First-principles data

Calculations on ZnAg2Au (space group No. 139) with rev-vdW-DF2 yield a computed band gap of 0.00 eV.
With hybrid DFT (HSE06), we obtain for Cd4Zn2Te5Se (space group No. 8) an average distance from Cd to its 4 nearest neighbors of 2.799 Å and an average distance from Zn to its 4 nearest neighbors of 2.664 Å.
With optB88-vdW, we obtain for RhLaLi2O4 (space group No. 10) a volume of 11.9 Å^3/atom.
With hybrid DFT (HSE06), we obtain for zinc aluminum telluride (space group No. 111) a computed band gap of 2.30 eV.
With AM05, we obtain for Ag2MgSiS4 (space group No. 82) a formation energy from the elements of -0.61 eV/atom.
Calculations on GeTeSe (space group P3m1) with DFT (r2SCAN) yield a density of states within about 0.4 eV of the Fermi energy of 0.556 states/eV per atom and a max. Γ phonon freq. (computed cell) of 197.3 cm^-1.
Calculations on ordered Sr0.5Ca0.5PbO3 (space group No. 26) (fixed SrCaTi2O6 cell) with hybrid DFT (HSE06) yield a computed direct gap Eg,dir of 2.767 eV.
Calculations on Mo2Si (space group No. 139) with hybrid DFT (HSE06) yield a computed band gap of 0.00 eV.
Calculations on B2 ruthenium aluminide (space group No. 221) ([111] axis strained by -4.5%, remaining dimensions unchanged) with vdW-DF-cx yield a bulk resistivity × MFP, basal plane of 5.474 10⁻¹⁶ Ω m², a ρλ along the c-axis of 5.410 10⁻¹⁶ Ω m², a strain energy per atom of 38.95 meV/atom and a tension-positive uniaxial stress of -22.44 GPa.
With BEEF-vdW, we obtain for Au5Sr (space group No. 191) a volume of 22.7 Å^3/atom. In experiments on Au5Sr (P6/mmm), the volume is 21.10 Å³/atom (diffraction).
Calculations on LaMg2As2 (space group No. 164) with PET-OMAD-S (machine-learned potential) yield an elastic stiffness constant C44 of 40.00 GPa, a Poisson's ratio (Voigt–Reuss–Hill average) of 0.264, a polycrystalline longitudinal sound velocity of 4.626 km s⁻¹, a transverse wave speed cT in a polycrystalline solid of 2.618 km s⁻¹ and a θD from elastic constants of 301.7 K.
With DFT (PBEsol), we obtain for AlNb2TiC2 (space group No. 194) a density of states within about 0.4 eV of the Fermi energy of 0.303 states/eV per atom, a Voigt–Reuss–Hill shear modulus of 134.3 GPa, a VRH-averaged elastic modulus E of 329.8 GPa, an elastic stiffness constant C11 of 368.7 GPa, an elastic stiffness constant C12 of 108.4 GPa and an elastic stiffness constant C13 of 130.9 GPa.
Calculations on TiZrHfSSe5 (space group No. 1) with rVV10 (remark: doubtful: the gap is so narrow that the bands may be crossed or inverted) yield a computed band gap of 0.10 eV.
Calculations on ordered Mg0.5Cd0.5HfO3 (space group No. 38) with DFT (PBEsol) yield a computed band gap of 3.25 eV.
With hybrid DFT (HSE06), we obtain for ZnCo2Nb (space group No. 225) (+2.4% biaxial strain parallel to (001), zero out-of-plane strain) (remark: doubtful; without LO-TO splitting) a highest-frequency Γ mode without LO–TO splitting of 220 cm^-1.
With PET-OMat-S (machine-learned potential), we obtain for ordered Sc0.5In0.25Ga0.25N (space group No. 38) (uniaxial strain ε = -3.6% along [100]) a strain energy per atom of 10.15 meV/atom and a tension-positive uniaxial stress of -6.521 GPa.